DFT results

Ba2ZnP2 (Ibam)
functional: r²SCAN+rVV10
volume per atom: 28 A^3/atom

TiNi3S5 (P3m1)
functional: DFT (PBE)
ρ_calc: 4.03 g cm⁻³
energy above the lowest-energy combination of other phases: 53 meV per atom
atomisation energy per atom: 4.51 eV per atom
N(E_F): 0.86 per eV per atom

beryllium-doped BAs with a dopant concentration of 10^18.78 cm⁻³, grown at 900 °C and anion share 0
functional: HSE (25% exact exchange, 33% in cubic BN) defect energies in mass action
remark: in holes, at the solubility limit
base-10 logarithm of the doping limit per cm³: 19.08

PaAs2 (P4/nmm)
functional: DFT (PBE)
volume per atom: 22 A^3/atom
expt.: volume 21.33 Å³/atom (diffraction)